compound & symmetry & system & method & remark & result & experiment \\
\hline
triclinic C$_{12}$H$_{14}$Cl$_2$N$_2$O$_8$ & P$\bar{1}$, no. 2 & - & rVV10 & doubtful & mean electron mass 2.42 m_e & - \\
Nb3Ta5 & P4/mmm & - & PBEsol & doubtful & reflectance at 589 nm 46.80 % & - \\
tetragonal LaMnNP & P4/nmm, no. 129 & AFM stacking of FM (001) layers & PBEsol & - & computed band gap 0.00 eV & - \\
InGa2S4 & Pm & - & SCAN+rVV10 & - & density of states within about 0.4 eV of the Fermi level 0.155 states/eV per atom & - \\
rhombohedral ordered Hf$_{0.75}$Ti$_{0.25}$Fe$_2$ & R3m, no. 160 & +1.5% biaxial strain parallel to (10$\bar{1}$0) & PBEsol & doubtful & strain normal to the (10-10) plane -1.199 % & - \\
orthorhombic Ti$_3$Ir$_2$NiIn$_2$Si & Ama2, no. 40 & - & r2SCAN & - & computed band gap 0.00 eV & - \\
MoRu3 & Pmm2 & +2% uniaxial strain along [010] & r2SCAN & - & volume 14.2 Å³/atom & - \\
orthorhombic MnRh$_2$WO$_8$ & Cmmm, no. 65 & -3.6% biaxial strain parallel to (100) & PBEsol & - & density of states within about 0.4 eV of the Fermi level 0.412 states/eV per atom; spin polarisation near the Fermi level 10.62 %; largest spin moment on one atom 2.127 μB; energy relative to the unstrained cell 56.16 meV/atom; mean in-plane stress, positive in tension -25.52 GPa & - \\
triclinic C$_7$H$_7$ClO$_4$ & P$\bar{1}$, no. 2 & - & HSE06+D3 & - & volume 10.3 Å³/atom & volume = 10.36 Å³/atom (120 K, diffraction) \\
trigonal YLuN$_2$ & P$\bar{3}$m1, no. 164 & - & r2SCAN & - & volume 14.0 Å³/atom & - \\
orthorhombic Ca$_2$MgAu$_2$ & Immm, no. 71 & - & PBEsol & - & bulk modulus 55 GPa & - \\
monoclinic GeSbS & C2/m, no. 12 & - & r2SCAN & - & density of states within about 0.2 eV of the Fermi level 0.165 states/eV per atom & - \\